rubidium platinum sulfide (Rb2Pt3S4) (space group Fmmm, #69) by PBEsol => mean electron mass 0.84 m_e
Cd2 Se3 Sn2 Te1 (space group C2/m, #12), at 1 GPa by SOGGA => volume 24.6 Å³/atom
Ag8Ni intermetallic (space group I4/mmm, #139) by PET-OMat-S (machine-learned potential) => elastic constant C44 38.94 GPa, Poisson's ratio (Hill average) 0.383, longitudinal speed of sound in a polycrystal 3.587 km/s, transverse speed of sound in a polycrystal 1.560 km/s, elastic Debye temperature 204.0 K
Ge1 Sc2 Te1 (space group P3m1, #156), P3m1 order with 38% unlike pairs by LDA (remark: doubtful: it includes the strain energy of another functional's geometry) => energy relative to the P63/mmc order 132.1 meV/atom
Zr2AlC MAX phase (space group P6_3/mmc, #194) by PBEsol => elastic constant C33 236.6 GPa, elastic constant C44 92.68 GPa, Poisson's ratio (Hill average) 0.207, longitudinal speed of sound in a polycrystal 6.940 km/s, transverse speed of sound in a polycrystal 4.220 km/s, elastic Debye temperature 539.7 K
D03-ordered Fe3Al, +1.5% uniaxial strain along [110] by MEAM (force field) => energy relative to the unstrained cell 1.814 meV/atom, uniaxial stress, positive in tension 3.251 GPa
strontium iron cobalt carbide (Sr6FeCoC8) (space group P-1, #2), on the lattice of Ba6FeCoC8 by r2SCAN => density of states within about 0.4 eV of the Fermi level 0.360 states/eV per atom, spin polarisation near the Fermi level -18.60 %, largest spin moment on one atom 1.813 μB
barium strontium gold silicide (BaSr3Au4Si4) (space group C2/m, #12) by r2SCAN => mean distance from the Si site to its 3 nearest neighbours 2.474 Å
calcium manganese antimonide (CaMn2Sb2) (space group P-3m1, #164), +3% biaxial strain in the (0001) plane by WC (remark: not the ground state) => density of states within about 0.2 eV of the Fermi level 1.091 states/eV per atom, spin polarisation near the Fermi level -41.07 %, largest spin moment on one atom 2.947 μB; vs lab value: unstrained CaMn2Sb2 (P-3m1): ordered moment = 3.46 μB (for Mn, neutron diffraction)
AuVF6 (space group R-3), on the lattice of AgVF6 by HSE06 => calculated smallest direct gap 1.546 eV
Bi2 Sb4 Se1 Te8 (space group Cm, #8), +1.2% biaxial strain in the (001) plane by evGW0@r²SCAN => calculated smallest direct gap 0.450 eV
cesium silver gold sulfide (CsAg2AuS2) (space group C2/c, #15), on the lattice of RbAg2AuS2 by PBEsol => calculated smallest direct gap 1.590 eV
platinum nickel germanide (Pt7NiGe4) (space group C2/m, #12) by HSE03 => calculated band gap 0.00 eV
strontium titanium iridium oxide (Sr2TiIrO6) (space group C2/m, #12) by MACE-MPA-0 (machine-learned potential) => bulk modulus 154 GPa
thallium tungsten bromide (Tl2WBr6) (space group Fm-3m, #225), -3% biaxial strain in the (111) plane by r2SCAN => density of states within about 0.2 eV of the Fermi level 1.059 states/eV per atom, energy relative to the unstrained cell 7.754 meV/atom, mean in-plane stress, positive in tension -1.523 GPa
BaMgAgGa intermetallic (space group R3m, #160), +3.6% uniaxial strain along [0001] by HSE06 => calculated band gap 0.00 eV